PET-OMat-S (machine-learned potential) predicts that CCr2In (P63/mmc) has a volume of 12.9 Å3/atom.

r²SCAN predicts that Ruddlesden-Popper F7K3Zn2 has a volume of 14.4 Å3/atom. In the lab, it shows a volume of 14.54 Å³/atom (diffraction).

GGA-PBEsol predicts that Mn2B2Si (Cmmm) has a lattice parameter a of 2.919 Å, a b of 10.64 Å, a unit-cell parameter c of 2.713 Å, a mass density of 6.291 g/cm3 and a mean nearest-neighbor separation of 1.986 Å.

AK13 predicts that AlGa4NP4 (P1) ((001) biaxial strain, ε∥ = -2.4%, ε⊥ = 0) (remark: doubtful) has an electron effective mass of 0.45 m0.

DFT-LDA gives FeGa3Rh2 (P4/mmm) a D(E) averaged from about 0.2 eV below to about 0.2 eV above EF of 0.428 states/eV per atom.

SOGGA11 gives Li4O5U (I4/m) a ΔEf of -2.21 eV atom⁻¹. In experiments on Li4O5U (I4/m), the formation enthalpy is -2639.4 kJ/mol, or -2.7356 eV/atom (298.15 K, solution calorimetry).

LAK predicts that Bi2CaO6Ti (R3) (at 4 GPa) has a calculated band gap of 3.50 eV.

r2SCAN+D3(BJ) predicts that VS2H (R3m) (+2% uniaxial strain along [1-100]) has an orientationally averaged effective hole mass (harmonic average) of 2.054 m0, a strain energy per atom of 3.200 meV/atom and a σ (uniaxial, tension positive) of 3.858 GPa.

HLE17 gives AuYZn4 (F-43m) a reflectance R at λ = 589 nm of 73.05 %, a n at 589 nm of 2.541, an extinction coefficient at 589 nm of 5.018, a n at 193 nm of 0.635 and an extinction coefficient at 193 nm of 1.984.

HSE gives Al2C2Cr3Nb (P3m1) (-2% equibiaxial strain in (0001)) a volume of 11.3 Å3/atom.

WC predicts that LaSeTeTl (R3m) has an orientationally averaged effective hole mass (harmonic average) of 0.323 m0.

MVS predicts that BCuTa (Cmcm) (at 8 GPa) has a D(E) averaged from about 0.2 eV below to about 0.2 eV above EF of 0.338 states/eV per atom.